Simulation summary

We ran r²SCAN+U on Ni2Fe3F10 [C2/m] and found that its largest local moment is 3.47 μB, its saturation magnetisation μ_0M_s is 0.00 T and its min(E_non-FM) − E_FM is -20 meV per magnetic atom. When Co2HfAl [Fm-3m] is calculated with r2SCAN meta-GGA, the largest local moment is 1.17 μB, the saturation magnetisation μ_0M_s is 0.00 T, the magnitude of the spin polarisation of the Fermi-level density of states is 0.0 % and the min(E_non-FM) − E_FM is -37 meV per magnetic atom. Measurements on it find a saturation moment per atom of 0.205 μB.